Calculated properties

## Cd$_2$Mn$_2$SSe$_3$ (P1), +2.4% uniaxial deformation along [001]
r2SCAN results
net spin moment: 0.0 μB/atom

## Cu$_4$In$_2$Al$_2$S$_6$TeSe (P1), pressurized to 1.5 GPa
HSE06 results
computed bandgap: 1.9 eV

## NiFe (Pm-3m)
mBEEF results
mean atomic volume: 11 Å³ per atom
lab value: NiFe (P4/mmm): volume = 11.49 Å³/atom (diffraction)

## AlGa$_2$ (I4/mmm)
r2SCAN results
mass density: 5.432 g/cm³
avg. NN distance r$_{NN}$: 2.837 Å
mean distance d$_{avg}$ of the 12 nearest atoms from the Al site: 2.870 Å

## ordered GeS$_{0.5}$Te$_{0.5}$ (R3m), +1.5% biaxial strain in (0001), no Poisson relaxation
PBEsol results
energy difference ΔE with respect to the unstrained lattice: 4.053 meV per atom
average of the two in-plane principal stresses (tension taken as positive): 2.052 GPa

## Zr4MoGa3 (I4/mcm), at 4 GPa
HSE06 results
electronic density of states near the Fermi level (within about 0.4 eV): 0.709 states/eV per atom

## MnGeSe4 (C2/m), spins ferromagnetic
rVV10 results
E$_f$: -0.3 eV atom⁻¹

## C$_{18}$H$_4$Cl$_4$N$_4$S$_4$ (P$\bar{1}$)
optB86b-vdW results
computed minimum direct band gap: 1.390 eV

## Ba$_2$Mg$_2$Sb$_2$O (I4/mmm)
ωB97X results
computed bandgap: 4.4 eV

## V4W4Sn (Imm2), at 2 GPa
PBEsol results
mean atomic volume: 15 Å³ per atom

## ZnSbAs (P3m1), -4.5% biaxial strain in (0001), no Poisson relaxation
PET-OMAD-S (machine-learned potential) results
energy difference ΔE with respect to the unstrained lattice: 43.38 meV per atom
average of the two in-plane principal stresses (tension taken as positive): -8.243 GPa

## AuIn (Pnma), +3.6% uniaxial strain along [100], other dimensions held
PBEsol results
electronic density of states near the Fermi level (within about 0.2 eV): 0.314 states/eV per atom
σ (uniaxial, tension positive): 3.542 GPa

## K2NiF4-type Sr$_2$MoO$_4$, sheared by +1.2% between the [110] and [001] axes
v2-sregTM results
electronic density of states near the Fermi level (within about 0.2 eV): 0.361 states/eV per atom

## Cs$_2$In$_3$I$_2$Br$_3$ (C2/m)
SevenNet-0 (machine-learned potential) results
remark: doubtful: it relaxed to a cell whose proportions differ from the given one's by over 8%
lowest ω$_{opt}$(Γ) (< 0 if imaginary): -25.48 1/cm

## YSc$_2$Ga$_2$N$_5$ (R3m), fixed YSc$_2$In$_2$N$_5$ cell
r2SCAN results
hole effective mass m$_h$* harmonically averaged over directions: 0.645 mₑ

## Hg$_3$Zn$_4$Te$_7$ (R3m), R3m configuration, 43% heteroatomic pairs
r2SCAN results
mean atomic volume: 31 Å³ per atom

## W$_3$Se$_2$Te$_4$ (P$\bar{6}$m2), fixed V$_3$Se$_2$Te$_4$ cell
optB86b-vdW results
remark: doubtful: the gap is so narrow that the bands may be crossed or inverted
computed minimum direct band gap: 0.194 eV

## Ag$_{10}$AlCd (C2/m), -2.25% biaxial strain in (010), no Poisson relaxation
r2SCAN results
electronic density of states near the Fermi level (within about 0.4 eV): 0.258 states/eV per atom
energy difference ΔE with respect to the unstrained lattice: 13.71 meV per atom
average of the two in-plane principal stresses (tension taken as positive): -5.981 GPa

## Sr$_2$Os$_4$GeP$_3$ (Amm2), pressurized to 9 GPa
r2SCAN results
maximum distance from Os to its first-shell neighbors: 2.450 Å
relative volume change: -8.556 %

## TaTiCo2 (P21/m)
r2SCAN results
mean atomic volume: 14 Å³ per atom

## LiSr$_2$AgP$_2$ (P$\bar{6}$m2)
SOGGA11 results
elastic Debye temperature θ$_D$: 328.1 K

## Co$_5$Au (Cmmm)
PBEsol results
electronic density of states near the Fermi level (within about 0.2 eV): 1.065 states/eV per atom
degree of spin polarisation around E$_F$: -72.39 %
largest local spin magnetic moment μ$_{spin}$: 1.636 μB

## Nb$_3$Co$_2$Rh (Cm)
LDA (VWN) results
electronic density of states near the Fermi level (within about 0.4 eV): 1.086 states/eV per atom

## Zn$_2$SnGeAs$_4$ (Ama2)
r2SCAN results
a: 8.173 Å
b-axis length: 8.150 Å
c-axis length: 11.55 Å
mass density: 5.367 g/cm³
avg. NN distance r$_{NN}$: 2.453 Å